First-principles data

evGW0@r2SCAN gives La$_2$MoO$_6$ [I-42m, no. 121] a computed direct band gap of 6.198 eV. Experiment gives it a band gap of 3.65 eV (powder, absorption edge from reflection spectrum).

DFT-r2SCAN gives TaNbMo8 [P4/m] (+0.5% biaxial strain in the (100) plane) a computed energy gap of 0.00 eV.

evGW@r2SCAN predicts that NiTeMoO6 [P21212] (remark: not the ground state) has a computed energy gap of 4.97 eV.

DFT-r2SCAN gives BaCdPF [P4/nmm, no. 129] a lowest optical phonon frequency at Γ (imaginary shown as negative) of 57.24 1/cm.

DFT-r2SCAN gives Sn2SSe [P4/mmm] (on the lattice of Pb2SSe) a mean nearest-neighbor separation of 3.038 Å and an avg. NN distance at the Sn site (6 neighbors) of 3.040 Å.

DFT-r2SCAN predicts that TiNb$_2$Mn$_3$ [P4/mmm, no. 123] has a volume per atom of 13.9 A^3/atom.

DFT-PBEsol gives Pd2AlGe [P21/c] (remark: without LO-TO splitting) a highest Γ-point phonon frequency of 340 1/cm.

PBEsol+D3(BJ) predicts that A-type La$_2$O$_3$ (+1.5% shear deformation between [1-100] and [0001]) (remark: doubtful) has an effective mass of electrons of 1.25 m_0.

DFT (LDA) predicts that ZrTiVN$_3$ [P3m1, no. 156] (-4.5% (11-20) biaxial strain, out-of-plane dimension fixed) has a DOS within ~0.2 eV of E$_F$ of 0.452 states/eV per atom, a strain energy of 101.2 meV/atom and an average of the two in-plane principal stresses (tension taken as positive) of -41.19 GPa.

MACE-MPA-0 (machine-learned potential) gives rock salt LaS [Fm-3m, no. 225] a polycrystalline longitudinal elastic wave velocity v$_l$ of 4.890 km s⁻¹, a transverse wave speed c$_T$ in a polycrystalline solid of 2.652 km s⁻¹ and a θ$_D$ from elastic constants of 299.8 K. Measurements on LaS (Fm-3m) find a Debye temperature of 276 K (NaCl type, calorimetric, from specific heat at helium temperatures).

DFT-PBEsol predicts that CaZrN2 [I-42d] has a computed energy gap of 2.45 eV.

DFT-HSE06 gives GdCoPbSi$_2$ [Aem2, no. 39] a magnetic moment of 1.39 μB/atom.

DFT-r2SCAN predicts that SrFe$_2$O$_4$ [Imma, no. 74] has a G$_{Hill}$ of 57.46 GPa, a modulus of elasticity (Hill average) of 151.6 GPa, a highest spin magnetic moment among all atomic sites of 3.845 μB, a Poisson's ratio (Voigt–Reuss–Hill average) of 0.320 and a polycrystalline longitudinal elastic wave velocity v$_l$ of 6.632 km s⁻¹.

r2SCAN+D3(BJ) gives C$_4$O$_2$S$_4$ [P2$_1$/c, no. 14] (at 0.5 GPa) a m$_h$* (harmonic average over directions) of 2.933 m_0.

PET-OMat-S (machine-learned potential) gives Pd$_3$AgCu$_4$In$_4$ [P3m1, no. 156] a ΔH$_f$ of -0.16 eV/atom.

DFT-HSE06 gives Ti2Te [P63/mmc] an elastic stiffness constant C$_{33}$ of 239.3 GPa, an elastic stiffness constant C$_{44}$ of 83.38 GPa, a Poisson's ratio (Voigt–Reuss–Hill average) of 0.262, a polycrystalline longitudinal elastic wave velocity v$_l$ of 5.498 km s⁻¹, a transverse wave speed c$_T$ in a polycrystalline solid of 3.122 km s⁻¹ and a θ$_D$ from elastic constants of 382.6 K.

SevenNet-0 (machine-learned potential) predicts that HgCdSTe [R3m, no. 160] has a ΔH$_f$ of -0.30 eV/atom.

EAM (force field) predicts that Co$_7$Al [Fm-3m, no. 225] (biaxially strained by +1.6% in the (001) plane) has a strain energy of 1.865 meV/atom and an average of the two in-plane principal stresses (tension taken as positive) of 1.489 GPa.

DFT-PBEsol gives ScGaAl$_2$O$_6$ [P-3m1, no. 164] (at the lattice parameters of ScInAl$_2$O$_6$) (remark: without LO-TO splitting) a highest Γ-point phonon frequency of 711 1/cm.

DFT-PBEsol gives ordered Cd$_{0.5}$Hg$_{0.5}$S [Pna2$_1$, no. 33] (biaxially strained by -1.5% in the (001) plane) a computed energy gap of 0.26 eV.

r2SCAN+D3(BJ) predicts that PF$_3$ [P6$_3$, no. 173] (at 1 GPa) has a computed energy gap of 6.32 eV.

rVV10 gives IrCo$_3$Ni [Imm2, no. 44] (biaxially strained by +2% in the (010) plane) a magnetic moment of 0.00 μB/atom.

DFT-PBEsol predicts that Sr2FeWSe6 [Fm-3m] has a volume per atom of 23.9 A^3/atom.

rSCAN gives In$_2$Te [Fmm2, no. 42] a DOS within ~0.2 eV of E$_F$ of 0.285 states/eV per atom and a ⟨v$_F$⟩ of 6.976 10⁵ m/s.

DFT-PBEsol gives anti-K2NiF4-type Ca$_4$As$_2$O (biaxially strained by +1.5% in the (100) plane) a volume per atom of 22.7 A^3/atom.

DFT (LDA) gives HfAl$_2$F$_8$ [C2/m, no. 12] a ΔH$_f$ of -3.61 eV/atom.

DFT (LDA) gives Ti$_2$S$_3$ [R-3c, no. 167] (at the lattice parameters of V$_2$S$_3$) a DOS within ~0.2 eV of E$_F$ of 0.695 states/eV per atom.

DFT-HSE06 gives Al$_4$InGaP$_4$As$_2$ [Cm, no. 8] (uniaxial ε_[001] = +4.5%, ε$_⊥$ = 0) a computed energy gap of 2.03 eV.

DFT-PBEsol predicts that BaSrIn$_2$Al$_2$Te$_8$ [P422, no. 89] has an elastic stiffness constant C$_{33}$ of 57.31 GPa, an elastic stiffness constant C$_{44}$ of 12.61 GPa, a Poisson's ratio (Voigt–Reuss–Hill average) of 0.261, a polycrystalline longitudinal elastic wave velocity v$_l$ of 2.856 km s⁻¹, a transverse wave speed c$_T$ in a polycrystalline solid of 1.625 km s⁻¹ and a θ$_D$ from elastic constants of 164.7 K.

DFT-r2SCAN gives Hf$_4$MoSi$_3$ [I4/mcm, no. 140] a volume per atom of 17.2 A^3/atom.

vdW-DF2 predicts that Tl2SrZn2S4 [C2/m] has a volume per atom of 28.3 A^3/atom.

DFT-PBEsol gives Pt$_2$Ni$_3$Pb$_4$ [P3m1, no. 156] (at 9 GPa) a DOS within ~0.2 eV of E$_F$ of 0.477 states/eV per atom.